Benchmark for BaV2(P2O7)2 (C2/c)

Volume. Calculations give 12.61 Å³/atom with r2SCAN+U. In the lab it is 12.52 Å³/atom (diffraction).